| compound | symmetry | system | method | result | experiment |
|---|---|---|---|---|---|
| monoclinic AgGa3AsPSe2 | P2 | P2 configuration | HSE06 | total energy with respect to the Pmm2-ordered phase -1.626 meV atom⁻¹ | - |
| B2 SrS | - | pressurized to 3 GPa | r2SCAN | volume 23.2 Å^3/atom | SrS (Fm-3m) at ambient pressure: volume = 27.14 Å³/atom (diffraction) |